Simulation summary

r²SCAN run on Ca2MgPAs (space group Cmc21) finished: bulk modulus B0 = 51 GPa
r²SCAN run on tetragonal Hf2TaC2N (space group I4mm) finished: volume per atom = 11.7 Å³ per atom
EAM (force field) run on tetragonal Au3Cu (space group I4/mmm) (remark: without LO-TO splitting) finished: highest Γ-point phonon frequency = 154 1/cm
rSCAN run on NaBrF2 (space group P63/mmc) finished: volume per atom = 17.7 Å³ per atom
PBEsol run on monoclinic TlNbO4 (space group P2/c) (remark: without LO-TO splitting) finished: highest Γ-point phonon frequency = 756 1/cm
HSE06 run on SrBeSbH (space group P3m1), -1.5% uniaxial strain along [0001] finished: computed lowest direct band-gap energy E_dir = 2.755 eV, strain energy = 1.062 meV/atom, uniaxial stress (tension positive) = -1.175 GPa
HSE06 run on LaCoSi3 (space group Fmm2) finished: volume per atom = 16.5 Å³ per atom
r²SCAN run on ilmenite-type MgGeO3 (space group R-3), -2% uniaxial strain along [0001] (remark: without LO-TO splitting) finished: highest Γ-point phonon frequency = 725 1/cm; vs measured: unstrained MgGeO3 (R-3): highest zone-centre phonon 719 cm⁻¹ (powder, 293 K, Raman spectroscopy)